{"compound": "CoGe (cobalt germanide)", "space_group": "Pm-3m, #221", "method": "DFT (LDA)", "bulk modulus [GPa]": 183}
{"compound": "InAs (indium arsenide)", "system": "at 4.5 GPa", "measured": "InAs (F-43m) at ambient pressure: bulk modulus 58 GPa (300 K)", "method": "DFT-PBE", "bulk modulus [GPa]": 69}
{"compound": "HgZnS2 (mercury zinc sulfide)", "space_group": "P6_3mc, #186", "method": "PET-OMat-S (machine-learned potential)", "bulk modulus [GPa]": 57}
{"compound": "fluorite-type PtGa2", "method": "DFT-PBEsol", "bulk modulus [GPa]": 130}
{"compound": "CdTe (cadmium telluride)", "system": "+3% uniaxial strain along [001]", "measured": "CdTe (zincblende, F-43m): bulk modulus 42 GPa (powder, high-pressure XRD)", "method": "DFT-PBEsol", "bulk modulus [GPa]": 40}
{"compound": "AgAl6", "space_group": "R-3", "method": "DFT-PBEsol", "bulk modulus [GPa]": 88}
{"compound": "wurtzite CdS", "space_group": "P6_3mc, #186", "measured": "bulk modulus 62.7 GPa (greenockite, single crystal, 298 K, adiabatic)", "method": "DFT-PBEsol", "bulk modulus [GPa]": 62}
{"compound": "Ag-Cu-Al compound AgCuAl", "space_group": "P3m1, #156", "method": "DFT-PBEsol", "bulk modulus [GPa]": 121}
{"compound": "In2AlP3 (indium aluminum phosphide)", "space_group": "Imm2, #44", "method": "PET-OMAD-S (machine-learned potential)", "bulk modulus [GPa]": 70}
{"compound": "NaLiN2O6", "space_group": "R-3, #148", "method": "DFT-PBE", "bulk modulus [GPa]": 32}
{"compound": "BaSr2Al3Si3H3", "space_group": "R3, #146", "method": "PET-OMAD-S (machine-learned potential)", "bulk modulus [GPa]": 51}
{"compound": "InGaN2 (indium gallium nitride)", "space_group": "R-3m, #166", "method": "DFT-PBEsol", "bulk modulus [GPa]": 201}
{"compound": "MgZnO2 (magnesium zinc oxide)", "space_group": "R-3m, #166", "system": "+1.6% uniaxial strain along [1-100]", "method": "DFT-PBEsol", "bulk modulus [GPa]": 166}
{"compound": "LiF (lithium fluoride)", "system": "at 10 GPa", "measured": "LiF (Fm-3m) at ambient pressure: bulk modulus 66.5 GPa (ultrasonic)", "method": "DFT-PBEsol", "bulk modulus [GPa]": 115}
{"compound": "Zr2TaC3 (zirconium tantalum carbide)", "space_group": "I4/mmm, #139", "method": "PET-OMAD-S (machine-learned potential)", "bulk modulus [GPa]": 235}
{"compound": "ZnSe (zinc selenide)", "measured": "bulk modulus 64 GPa", "method": "DFT-PBEsol", "bulk modulus [GPa]": 65}
{"compound": "AlB2-type NbB2", "method": "DFT-PBEsol", "bulk modulus [GPa]": 303}
{"compound": "NbP (niobium phosphide)", "space_group": "I4_1md, #109", "system": "at 12 GPa", "measured": "NbP (I41md) at ambient pressure: bulk modulus 207 GPa (synchrotron XRD in a diamond anvil cell)", "method": "PET-OMAD-S (machine-learned potential)", "bulk modulus [GPa]": 231}
{"compound": "Li8SeS3", "space_group": "Pm-3m, #221", "method": "DFT-PBEsol", "bulk modulus [GPa]": 40}
{"compound": "blue gold (AuIn2)", "method": "DFT-PBE", "bulk modulus [GPa]": 53}
{"compound": "anatase-type SnO2", "measured": "SnO2 (P42/mnm): bulk modulus 212.3 GPa (adiabatic)", "method": "PET-OMAD-S (machine-learned potential)", "bulk modulus [GPa]": 151}
{"compound": "rock-salt ZrC", "space_group": "Fm-3m, #225", "measured": "bulk modulus 206 GPa (298 K)", "method": "DFT-PBEsol", "bulk modulus [GPa]": 237}
{"compound": "W-Pt-Al compound W2PtAl5", "space_group": "P4/mmm, #123", "method": "PET-MAD-S 1.6 (machine-learned potential)", "bulk modulus [GPa]": 172}
{"compound": "Tl", "space_group": "P6_3/mmc, #194", "measured": "bulk modulus 31 GPa (powder, 295 K, X-ray diffraction in a diamond-anvil cell)", "method": "DFT-PBEsol", "bulk modulus [GPa]": 36}